PBEsol run on triclinic Fe3Pt2Ni2 in P-1 finished: net spin moment = 1.45 Bohr magnetons per atom
PBEsol run on hexagonal Sr3AuIn3Ge2 in P-62m finished: elastic tensor component C33 = 104.2 GPa, elastic tensor component C44 = 43.72 GPa, Hill-averaged Poisson ratio = 0.217, longitudinal sound velocity vl (polycrystalline) = 3.805 km s⁻¹, S-wave velocity of the polycrystalline material = 2.287 km s⁻¹, Debye temperature ΘD from the average sound velocity = 256.6 K
HSE06 run on tetragonal CaPb3Cu4As4F4 in I4mm finished: atomic volume = 18.0 Å^3/atom
MACE-MPA-0 (machine-learned potential) run on trigonal ScCuSe2 in P-3m1 finished: elastic tensor component C11 = 109.2 GPa, elastic tensor component C12 = 53.08 GPa, elastic tensor component C13 = 45.79 GPa, elastic tensor component C33 = 140.1 GPa, elastic tensor component C44 = 4.88 GPa
PBEsol run on CrB-type strontium monogermanide(001) slab, film 10.3 angstroms in thickness finished: surface energy per unit area = 0.69 J/m^2
r²SCANh run on triclinic Sb2SeTe2 in P-1, S-on-Se substitution (3-fold site), site fraction 1/6 finished: calculated maximum bandgap in the neighbourhood of the Fermi energy = 0.612 eV, calculated energy gap between occupied and unoccupied states = 0.612 eV; vs lab value: undoped Sb2SeTe2 (alloy, R-3m): band gap = 0.24 eV (300 K, infrared transmission)
HSE06 run on monoclinic FeSbSe in P21/c finished: atomic volume = 17.6 Å^3/atom
DD-RSH-CAM run on monoclinic LiCO2 in P21/c, N-on-C substitution, site fraction 1/8 finished: calculated energy gap between occupied and unoccupied states = 6.087 eV, cell spin magnetic moment = 1 Bohr magnetons, largest on-site spin moment = 0.385 Bohr magnetons